{"compound": "copper zinc iodide (Cu2ZnI4)", "space_group": "P-42m, no. 111", "method": "LDA", "remark": "doubtful", "average electron effective mass [mₑ]": 0.22}
{"compound": "Hf2N2Se", "space_group": "P63/mmc", "system": "+1.5% biaxial strain in the (0001) plane", "method": "HSE06", "unit cell dimension a [Å]": 3.669, "unit-cell parameter c [Å]": 13.04, "ρ [g cm⁻³]": 10.14, "⟨dNN⟩ [Å]": 2.290, "shortest N–neighbor distance in the first coordination shell [Å]": 2.136, "distance from nitrogen to the furthest atom in its first coordination sphere [Å]": 2.157}
{"compound": "ZrSnPtS6", "space_group": "P3m1", "method": "r²SCAN+D3(BJ)", "ρ [g cm⁻³]": 5.158, "⟨dNN⟩ [Å]": 2.505, "unit cell dimension a [Å]": 3.620, "unit-cell parameter c [Å]": 16.95, "⟨dNN⟩ (Zr site, 6-fold coordination) [Å]": 2.552}
{"compound": "Cs3LaY2S6", "space_group": "Cm", "method": "r²SCAN", "remark": "doubtful", "average electron effective mass [mₑ]": 0.61}
{"compound": "Al1 B1 Ga1 Sb3", "space_group": "Imm2, no. 44", "method": "r²SCAN", "remark": "doubtful: the gap is so narrow that the bands may be inverted", "harmonic average of the effective mass of holes over crystal directions [mₑ]": 0.111}
{"compound": "C1 Si7", "space_group": "Pmm2, no. 25", "system": "+1.2% uniaxial strain along [010]", "method": "LDA", "total energy per atom referenced to zero strain [meV atom⁻¹]": 1.363, "σ (uniaxial, tension positive) [GPa]": 2.052}
{"compound": "tantalum ruthenium phosphide (TaRuP)", "space_group": "F-43m, no. 216", "method": "PBEsol", "remark": "without LO-TO splitting", "ω_max(Γ) [cm-1]": 289}
{"compound": "molybdenum monocarbide", "space_group": "Cmcm, no. 63", "method": "r²SCAN-L", "V/N [Å³/atom]": 11.3}
{"compound": "LiNbO2", "space_group": "P63/mmc", "system": "+1% biaxial strain in the (10-10) plane", "method": "PBEsol", "lowest optical phonon frequency at Γ (imaginary shown as negative) [cm-1]": 64.16, "one-third of the trace of the high-frequency dielectric tensor": 8.532, "mean long-wavelength refractive index": 2.921}
{"compound": "yttrium scandium aluminum germanide (Y3ScAl4Ge4)", "space_group": "Cm, no. 8", "method": "PBEsol", "polycrystalline longitudinal elastic wave velocity vl [km s⁻¹]": 5.689, "transverse acoustic velocity vT in polycrystalline form [km s⁻¹]": 3.335, "Debye temperature from elastic constants [K]": 410.5}
{"compound": "ZnSiO3", "space_group": "Amm2", "system": "on the lattice of ZnGeO3", "method": "PBEsol", "lowest optical phonon frequency at Γ (imaginary shown as negative) [cm-1]": 138.8}
{"compound": "V2Sn intermetallic", "space_group": "I4/mmm, no. 139", "system": "at 6 GPa", "method": "MACE-MPA-0 (machine-learned potential)", "remark": "without LO-TO splitting", "ω_max(Γ) [cm-1]": 258}
{"compound": "MgWRu2", "space_group": "P4/mmm", "method": "PBEsol+SOC", "remark": "doubtful: it includes the strain energy of another functional's geometry", "enthalpy of formation [eV/atom]": -0.07}
{"compound": "sodium silver fluoride (NaAgF6)", "space_group": "R-3, no. 148", "method": "rev-vdW-DF2", "remark": "doubtful: it includes the strain energy of another functional's geometry", "enthalpy of formation [eV/atom]": -1.37}
{"compound": "LaZnSn2", "space_group": "P4/nmm", "method": "PBEsol", "lowest optical phonon frequency at Γ (imaginary shown as negative) [cm-1]": 57.28}
{"compound": "As2 S1 Se1 Te1", "space_group": "P2/m, no. 10", "system": "on the lattice of Sb2STeSe", "method": "HSE06", "calculated lowest direct bandgap [eV]": 0.684}
{"compound": "ilmenite-type calcium tin oxide", "method": "HSEsol+SOC", "calculated lowest direct bandgap [eV]": 5.231}
{"compound": "BaAg2Sn3 intermetallic", "space_group": "P6/mmm, no. 191", "method": "PBEsol", "elastic tensor component C33 [GPa]": 114.0, "elastic tensor component C44 [GPa]": 13.01, "isotropic Poisson ratio (VRH)": 0.374, "polycrystalline longitudinal elastic wave velocity vl [km s⁻¹]": 3.183, "transverse acoustic velocity vT in polycrystalline form [km s⁻¹]": 1.426, "Debye temperature from elastic constants [K]": 161.3}
{"compound": "calcium zinc gold nitride (Ca2ZnAuN)", "space_group": "P4/mmm, no. 123", "method": "PBEsol", "enthalpy of formation [eV/atom]": -0.60}
{"compound": "lithium barium selenide (Li2BaSe2)", "space_group": "P-3m1, no. 164", "method": "r²SCAN", "average electron effective mass [mₑ]": 0.63}
{"compound": "potassium zinc gallium selenide (KZn2GaSe4)", "space_group": "I-4, no. 82", "method": "HSE06", "enthalpy of formation [eV/atom]": -0.79}
{"compound": "Bi2 Ca3 H3 Sb1 Zn3", "space_group": "R3, no. 146", "method": "PET-MAD-S 1.6+D3(BJ) (machine-learned potential)", "transverse acoustic velocity vT in polycrystalline form [km s⁻¹]": 2.145, "Debye temperature from elastic constants [K]": 262.4}
{"compound": "magnesium platinum palladium antimonide (MgPt4PdSb)", "space_group": "P4/mmm, no. 123", "method": "PET-OMat-S (machine-learned potential)", "bulk modulus B0 [GPa]": 159}
{"compound": "Ge4 S2 Se1 Te1", "space_group": "Cm, no. 8", "system": "at 1 GPa", "method": "HSE06", "calculated E_gap [eV]": 0.47}
{"compound": "copper gallium aluminum selenide (Cu2GaAlSe4)", "space_group": "I-4, no. 82", "system": "+5.4% shear strain between [110] and [001]", "method": "WC", "calculated E_gap [eV]": 0.34, "lab value": "unstrained CuAl0.5Ga0.5Se2 (alloy): band gap 2.21 eV (single crystal, 10 K, from A exciton series, wavelength-modulated reflectivity)"}
{"compound": "BaSrZnTeO6", "space_group": "F-43m", "method": "PBEsol", "remark": "doubtful", "static dielectric constant κ": 24.6}
{"compound": "cubic spinel cadmium indate", "system": "-1% uniaxial strain along [001]", "method": "r²SCAN+D4", "V/N [Å³/atom]": 13.8, "lab value": "unstrained CdIn2O4 (Fd-3m): volume 13.75 Å³/atom (diffraction)"}
{"compound": "ordered Si0.5Sn0.5", "space_group": "I212121, no. 24", "method": "HSE06", "calculated lowest direct bandgap [eV]": 0.785}
{"compound": "InGaP2", "space_group": "P3m1", "system": "-0.75% uniaxial strain along [1-100]", "method": "PET-OMAD-S (machine-learned potential)", "V/N [Å³/atom]": 22.7}
{"compound": "TaNi", "space_group": "P4/nmm", "system": "+1.5% biaxial strain in the (001) plane, other dimensions held", "method": "EAM (force field)", "total energy per atom referenced to zero strain [meV atom⁻¹]": 4.937, "average in-plane stress (tensile positive) [GPa]": 3.574}
{"compound": "Ca2Sn3Al intermetallic", "space_group": "Cm, no. 8", "method": "r²SCAN", "remark": "without LO-TO splitting", "ω_max(Γ) [cm-1]": 237}
{"compound": "hafnium molybdenum germanide (HfMoGe)", "space_group": "Pnma, no. 62", "system": "+1.5% uniaxial strain along [010]", "method": "vdW-DF3-opt2", "V/N [Å³/atom]": 16.9}